Ba$_{2}$ThS$_{6}$ [I4$_{1}$/amd] | r2SCAN+rVV10 | volume per atom 26.2 Å3/atom; vs measured: Ba2ThS6 (P42/nmc): volume 26.68 Å³/atom (100 K, diffraction)
Y$_{3}$Mn$_{2}$As$_{2}$F$_{7}$ [Immm] | r2SCAN+U | density 4.74 g/cm^3
MgSiO3 [Pna21] | r2SCAN0 | enthalpy of formation -3.12 eV atom⁻¹; vs measured: MgSiO3 (enstatite, Pbca): formation enthalpy -1545.6 kJ/mol (298.15 K)
Na2LiFeF6 [Fm-3m] | r2SCAN+U | enthalpy of formation -2.88 eV atom⁻¹
TlSbTe$_{2}$ (thallium antimony ditelluride) [R$\bar{3}$m] | r2SCAN+rVV10 | density 7.25 g/cm^3 | ΔE vs. competing phases -24 meV per atom | atomisation energy per atom 2.78 eV atom⁻¹; vs measured: density 7.34 g/cm³ (X-ray density)
RaNiI6 [R-3m] | r2SCAN+rVV10 | density 5.94 g/cm^3 | ΔE vs. competing phases 134 meV per atom | atomisation energy per atom 2.68 eV atom⁻¹ | DOS(E$_{F}$) 0.42 per eV per atom
CoFeAlO$_{4}$ [Imma] | r2SCAN+U | volume per atom 10.2 Å3/atom
MoSi$_{2}$N$_{4}$ [R3m] | r2SCAN meta-GGA | enthalpy of formation -1.10 eV atom⁻¹
Cs$_{5}$Pb$_{3}$F$_{15}$ [R3m] | HSE06 hybrid DFT | theoretical E$_{g}$ 2.77 eV
Li$_{2}$Mn(NH$_{2}$)N [P$\bar{4}$2$_{1}$m] | r2SCAN+rVV10 | volume per atom 8.5 Å3/atom
SiBr$_{3}$F [Pnma] | r2SCAN+D4 | density 3.06 g/cm^3 | ΔE vs. competing phases 20 meV per atom
Rb$_{2}$Sn$_{2}$O$_{3}$ [R$\bar{3}$m] | r2SCAN meta-GGA | density 4.65 g/cm^3 | ΔE vs. competing phases -62 meV per atom | atomisation energy per atom 3.93 eV atom⁻¹
Ca$_{3}$CdPb$_{2}$ [P4/nmm] | r2SCAN meta-GGA | volume per atom 29.0 Å3/atom
Mo3CrCo2B4 [C2] | r2SCAN meta-GGA | theoretical E$_{g}$ 0.00 eV
BaCdSe$_{2}$ [I4/mcm] | r2SCANh | theoretical minimum direct band gap 2.51 eV | density 6.05 g/cm^3
Be$_{3}$PN [Imma] | r2SCAN meta-GGA | density 2.64 g/cm^3 | ΔE vs. competing phases 359 meV per atom | atomisation energy per atom 4.33 eV atom⁻¹
BaSrNp2O6 [Cmmm] | r2SCAN meta-GGA | magnetic moment per atom 0.00 μB/atom
Na$_{3}$Ir$_{4}$Pd$_{2}$B$_{6}$ [C222] | r2SCAN meta-GGA | volume per atom 14.2 Å3/atom
Li$_{7}$LaGe$_{2}$ [R$\bar{3}$m], spin-unpolarized | r2SCAN+rVV10 | density 2.82 g/cm^3 | atomisation energy per atom 2.74 eV atom⁻¹ | DOS(E$_{F}$) 0.303 per eV per atom
RbK3S2 [P4mm] | r2SCAN meta-GGA | enthalpy of formation -1.20 eV atom⁻¹
orthorhombic CeCo2Al6 [Pmma, no. 51] | r2SCAN meta-GGA | magnetic moment per atom 0.00 μB/atom
BaNi$_{2}$P$_{4}$ [Immm] | r2SCAN meta-GGA | density 5.12 g/cm^3 | ΔE vs. competing phases -29 meV per atom | atomisation energy per atom 4.32 eV atom⁻¹ | DOS(E$_{F}$) 0.27 per eV per atom
BaSi$_{2}$S$_{5}$ [I$\bar{4}$2d], start: r²SCAN | G0W0@r2SCAN | smallest vertical quasi-particle gap at the G₀W₀ level with an r²SCAN reference 4.83 eV | energy of the minimum direct gap above E$_{g}$ in r²SCAN-based G₀W₀ 0.02 eV
Sr$_{6}$Au$_{2}$N$_{3}$Cl [P$\bar{3}$m1] | HSE06 hybrid DFT | theoretical E$_{g}$ 1.29 eV
TlTiF$_{6}$ [R$\bar{3}$] | r2SCAN meta-GGA | enthalpy of formation -2.97 eV atom⁻¹
LiCuMnO$_{4}$ [Imma] | r2SCAN+U | volume per atom 9.7 Å3/atom
LaPtAg2 [Cmcm] | DFT (PBE) | density 10.27 g/cm^3 | atomisation energy per atom 4.23 eV atom⁻¹ | DOS(E$_{F}$) 0.42 per eV per atom
CsCl-type ScMg, spin-unpolarized | r2SCAN meta-GGA | compression modulus 52 GPa
Li2FeF4 [I4/mmm] | r2SCAN+U | density 3.34 g/cm^3 | ΔE vs. competing phases 69 meV per atom
B1 caesium iodide | HSE06 hybrid DFT | volume per atom 59.7 Å3/atom; vs measured: CsI (Pm-3m): volume 47.62 Å³/atom (diffraction)
NiMo$_{2}$O$_{7}$ [R$\bar{3}$] | r2SCAN+U | density 3.35 g/cm^3 | ΔE vs. competing phases 23 meV per atom
RbBi2F7 [P-3m1] | r2SCAN+rVV10 | density 6.96 g/cm^3 | ΔE vs. competing phases 72 meV per atom | atomisation energy per atom 3.91 eV atom⁻¹